At the vdW-DF2 level, a neutral Ti vacancy in TiPt2S2Se4 [P-3m1] (36-atom cell, from the pure elements) (remark: doubtful: it includes the strain energy of another functional's geometry) shows a formation enthalpy of 5.86 eV. According to hybrid DFT (HSE06), the Au<sub>4</sub>Cu<sub>2</sub>Zn<sub>3</sub>(001) surface [C2/m] (11.8 Å thin film) has a computed VBM–CBM gap of 0.00 eV. At the optB88-vdW level, Hf3Zr3FeBi2 [P31m] shows a density of states N(E) averaged over approximately E<sub>F</sub> ± 0.4 eV of 0.947 states/eV per atom. At the r2SCAN+D3(BJ) level, neutral antisite Nb on the Mo sublattice (site 2 of 2) in a sheet of Mo<sub>2</sub>NbSe<sub>6</sub> (27-site supercell) (remark: doubtful: the moment doesn't fit the electron count, so bands are partly filled on this k-mesh) shows a M<sub>tot</sub> per cell of 3.75 μ_B and a maximum local spin moment of 0.410 μ_B. At the mBEEF level, a (10-10) film of TiTaAl (about 8 Å thick, with In for the outermost Al) shows a work function of 4.23 eV. According to DFT (r2SCAN), Al at the Ge position in beta-Ge<sub>2</sub>Mo [I4/mmm] (substitution level 1/18) has a ΔE<sub>sub</sub> of -0.60 eV. According to DFT (r2SCAN), ordered Hg<sub>0.5</sub>Zn<sub>0.5</sub>S<sub>0.5</sub>Te<sub>0.25</sub>Se<sub>0.25</sub> [Cm] has an E<sub>f</sub> of -0.46 eV per atom. At the DFT (r2SCAN) level, Mn at the Cr position in Cr<sub>3</sub>SiZr<sub>2</sub> [P6<sub>3</sub>/mmc] (substitution level 1/18) shows an a-axis lattice constant of 4.963 Å, a lattice constant c of 8.357 Å, an average distance from the impurity site to the 6 nearest atoms of 2.503 Å and a volume change per atom of -0.249 %. At the hybrid DFT (HSE06) level, the (001) surface of K2UO4 [I4/mmm] (19.8 Å film) shows a CBM depth below vacuum of 0.85 eV. At the DFT (LDA) level, a neutral Mo-on-Ta antisite in TaNbMo4P6 [P-6m2] (48-atom cell) shows a density of states N(E) averaged over approximately E<sub>F</sub> ± 0.4 eV of 0.441 states/eV per atom. At the DFT-PBEsol level, Ge substituting for Sn in Rh7Sn [Fm-3m] (1 in 4) shows a ΔE<sub>sub</sub> of -0.20 eV. At the DFT-PBEsol level, a neutral Y vacancy in K2YScTe4 [P2/m] (32-atom cell) (remark: doubtful) shows a M<sub>tot</sub> per cell of 0.331 μ_B and a maximum local spin moment of 0.034 μ_B. According to rev-vdW-DF2, the (11-20) surface of Sc4Cu2ZnAl [R-3m] (11.6 Å film) has a density of states N(E) averaged over approximately E<sub>F</sub> ± 0.2 eV of 0.960 states/eV per atom. At the DFT (r2SCAN) level, the (100) surface of La2Ir2Ni [Immm] (8.5 Å film) shows an average nearest-neighbor distance of 2.603 Å, a film thickness (nucleus to nucleus) of 6.893 Å and a minimum nearest-neighbour distance of 2.375 Å. At the r2SCAN+SOC level, Ti at the Ta position in WC-type NTa (substitution level 1/18) shows a density of states N(E) averaged over approximately E<sub>F</sub> ± 0.4 eV of 0.225 states/eV per atom. According to MS1, NbPtRhZn [I-4m2] has a density of states N(E) averaged over approximately E<sub>F</sub> ± 0.4 eV of 0.413 states/eV per atom. At the DFT (r2SCAN) level, SSeU [Pnma] shows a magnetization M of 0.67 Bohr magnetons per atom. In the lab, it shows a saturation moment per atom of 0.3633 μB (2 K, SQUID magnetometry). According to DFT (r2SCAN), GeSc<sub>2</sub>Te<sub>4</sub> [I-4m2] has a CBM effective mass of 0.46 mₑ. At the DFT (r2SCAN) level, the CuLa<sub>2</sub>Si<sub>2</sub>Zn(11-20) surface [P-6m2] (4.2 Å thin film) shows a surface energy γ of 1.28 J/m2. At the r2SCAN+rVV10 level, I substituting for Te (site 2 of 2) in W2S2SeTe [P3m1] (1 in 6) (remark: doubtful) shows a M<sub>tot</sub> per cell of 0.000 μ_B and a maximum local spin moment of 0.022 μ_B. According to DFT (r2SCAN), the Ca<sub>2</sub>Cu<sub>2</sub>Ga(010) surface [C2/c] (8.3 Å thin film) has a density of states N(E) averaged over approximately E<sub>F</sub> ± 0.2 eV of 0.586 states/eV per atom. According to DFT (r2SCAN), ordered Mg<sub>0.5</sub>Zn<sub>0.5</sub>In<sub>2</sub>SiN<sub>4</sub> [Amm2] has a volume per atom of 12.9 Å3/atom. At the DFT-PBEsol level, As<sub>4</sub>La<sub>2</sub>NiRh<sub>3</sub> [P-4m2] shows a density of states N(E) averaged over approximately E<sub>F</sub> ± 0.4 eV of 0.629 states/eV per atom. According to SG4, Ge at the Sb position (next to 1 Ga and 3 In) in ordered In<sub>0.75</sub>Ga<sub>0.25</sub>As<sub>0.625</sub>Sb<sub>0.375</sub> [Pm] (substitution level 1/6) (remark: doubtful: it includes the strain energy of another functional's geometry) has a ΔE<sub>sub</sub> of 0.47 eV.